Simulation summary

triclinic RbKSe3 (space group P1) was studied in DFT (LDA), where its calculated maximum bandgap in the neighbourhood of the Fermi energy equals 0.603 eV and its calculated energy of the lowest unoccupied state relative to the highest occupied state equals 0.603 eV.
Within DFT (LDA), orthorhombic barium zirconium oxide (BaZrO3) (space group Cmmm) (at a (110) biaxial strain of +0.8%) is found to have a calculated maximum bandgap in the neighbourhood of the Fermi energy of 2.975 eV and a calculated energy of the lowest unoccupied state relative to the highest occupied state of 2.975 eV. In the lab, unstrained BaZrO3 (Pm-3m) shows a band gap of 5.1 eV (powder, UV-vis diffuse reflectance).